Formula  Symmetry  Theory  Result  measured
scandium technetium oxide Sc₂TcO₅  C2/c  r2SCAN meta-GGA  calculated smallest valence-to-conduction band separation at the same k-point 1.87 eV  -
lead platinum fluoride PbPtF₄  I4/mcm  HSE06 hybrid DFT  calculated smallest valence-to-conduction band separation at the same k-point 3.68 eV  -
PNCl2  Pna21  HSE06 hybrid DFT  calculated smallest valence-to-conduction band separation at the same k-point 5.69 eV  -
perovskite lanthanum rhodate  -  r2SCANh  calculated smallest valence-to-conduction band separation at the same k-point 1.73 eV; mass per unit volume 7.75 g/cm^3  band gap 1.6 eV (perovskite, approximate value), density 7.866 g/cm³ (perovskite, from unit-cell volume)
Sr₂LaAsO₆  Fm3̄m  r2SCANh  calculated smallest valence-to-conduction band separation at the same k-point 5.63 eV; mass per unit volume 5.71 g/cm^3; energy above the lowest-energy combination of other phases 160 meV per atom  -
Bi₂TeSe₂  R3m  HSE06 hybrid DFT  calculated smallest valence-to-conduction band separation at the same k-point 0.80 eV  Bi2TeSe2 (alloy, R-3m): band gap 0.25 eV (ARPES at 10-80 K)
barium strontium bismuth oxide Ba₄Sr₂Bi₂O₁₁  P1  r2SCAN meta-GGA  calculated smallest valence-to-conduction band separation at the same k-point 2.04 eV  -
rubidium bismuth oxide RbBiO₂  R3̄m  HSE06 hybrid DFT  calculated smallest valence-to-conduction band separation at the same k-point 2.70 eV  -
Cs3VSe4  I-43m  HSE06 hybrid DFT  calculated smallest valence-to-conduction band separation at the same k-point 2.33 eV  -
thallium lead scandium sulfide TlPb₂ScS₄  Cmmm  HSE06 hybrid DFT  calculated smallest valence-to-conduction band separation at the same k-point 1.82 eV  -
Ba2FeRuO6  P63mc  r2SCAN meta-GGA  calculated smallest valence-to-conduction band separation at the same k-point 1.32 eV  -
BaLaNiRuO₆  Cm  r2SCAN+U  calculated smallest valence-to-conduction band separation at the same k-point 1.40 eV  -
barium copper uranium oxide Ba₂CuUO₆  I4/m  r2SCAN meta-GGA  calculated smallest valence-to-conduction band separation at the same k-point 1.33 eV  -
lithium cadmium gallium sulfide Li₃CdGaS₄  I4̄  HSEsol  calculated smallest valence-to-conduction band separation at the same k-point 3.27 eV; mass per unit volume 3.17 g/cm^3; energy above the lowest-energy combination of other phases 170 meV per atom  -
rubidium gold sulfide RbAuS  Cmcm  HSEsol  calculated smallest valence-to-conduction band separation at the same k-point 3.00 eV; mass per unit volume 5.89 g/cm^3; energy above the lowest-energy combination of other phases -31 meV per atom  -
scheelite-type CaZnF₄  -  HSE06 hybrid DFT  calculated smallest valence-to-conduction band separation at the same k-point 7.76 eV  -
AgCo3CrSe5  R3m  r2SCAN meta-GGA  calculated smallest valence-to-conduction band separation at the same k-point 0.36 eV  -
Na3NbSe4  P-43m  HSE06 hybrid DFT  calculated smallest valence-to-conduction band separation at the same k-point 3.44 eV; mass per unit volume 2.16 g/cm^3; energy above the lowest-energy combination of other phases -17 meV per atom  -
cesium barium chloride CsBaCl₃  Imma  HSE06 hybrid DFT  calculated smallest valence-to-conduction band separation at the same k-point 6.45 eV  -
cesium strontium magnesium hydride Cs₂SrMgH₆  Fm3̄m  HSE06 hybrid DFT  calculated smallest valence-to-conduction band separation at the same k-point 4.40 eV  -
gallium hafnium chloride Ga₂HfCl₆  Fm3̄m  HSE06 hybrid DFT  calculated smallest valence-to-conduction band separation at the same k-point 4.83 eV  -
silver indium bromide AgInBr₂  Cmcm  HSEsol  calculated smallest valence-to-conduction band separation at the same k-point 2.48 eV; mass per unit volume 5.17 g/cm^3; energy above the lowest-energy combination of other phases 136 meV per atom  -
Cs₃SbBr₆  R3̄  HSE06 hybrid DFT  calculated smallest valence-to-conduction band separation at the same k-point 3.78 eV  -
OsPTe  P21/c  HSE06 hybrid DFT  calculated smallest valence-to-conduction band separation at the same k-point 1.58 eV  -